- C14 ZrAl2 in P63/mmc: revTPSS atomic volume 17.4 Å³ per atom
- Mg$_2$Si$_5$N$_8$ in Cc: DFT-r2SCAN atomic volume 11.2 Å³ per atom
- Sn$_2$Al$_2$Ba$_3$ in Immm: r2SCAN+rVV10 net spin moment 0.00 Bohr magnetons per atom
- B2 GaRh in Pm$\bar{3}$m: DFT-r2SCAN net spin moment 0.00 Bohr magnetons per atom
- Fe2GeSi in P4/mmm, (102) surface, no spin: r2SCAN+rVV10 specific surface energy 1.73 J/m^2
- Sn$_3$Ca$_2$O$_8$ in C2/m: DFT-HSE06 lattice thermal conductivity along the a axis at 300 K from the Boltzmann transport equation with HSE06 7.86 W/m-K, b-axis lattice thermal conductivity at 300 K (HSE06, phonon BTE) 11.16 W/m-K, HSE06 κ$_{ph}$(300 K) along the crystallographic c axis from the Peierls–Boltzmann equation 12.58 W/m-K, Λ$_{50}$ at 300 K (phonon BTE, HSE06) 64.9 nm, orientation-averaged phonon thermal conductivity at 300 K excluding phonon-isotope scattering (BTE with the HSE06 hybrid functional) 10.41 W/m-K, relative contribution of four-phonon processes to the scattering of heat-carrying modes at 300 K, from the Boltzmann transport equation with HSE06 3.2 %
- RbLiBeTe2 in Cmme: r2SCAN+rVV10 bulk modulus 23 GPa
- CrMgO$_4$ in Cmcm: DFT-r2SCAN density 3.22 g/cm^3, ΔE vs. competing phases -82 meV/atom, cohesive energy of the solid 5.04 eV/atom
- K3V3O8 in P-3m1, gap: HSE06, wavelength: 589, thickness: 500: r2SCAN+U with independent particles and HSE06's gap, at 589 nm index of refraction at λ = 589 nm (if hν is below the direct bandgap) 2.03, birefringence at 589 nm (if below the direct band gap) 0.008
- Rb2LiNbS4 in Fddd: r2SCAN+rVV10 net spin moment 0.00 Bohr magnetons per atom
- CaSc2Te4 in C2/m: DFT-r2SCAN calculated electronic band gap 0.80 eV
- BaCu2GeSe4 in P3121: r2SCAN+rVV10 calculated minimum vertical gap between the valence and conduction bands 0.86 eV [observed: optical gap 1.91 eV (at an unstated temperature)]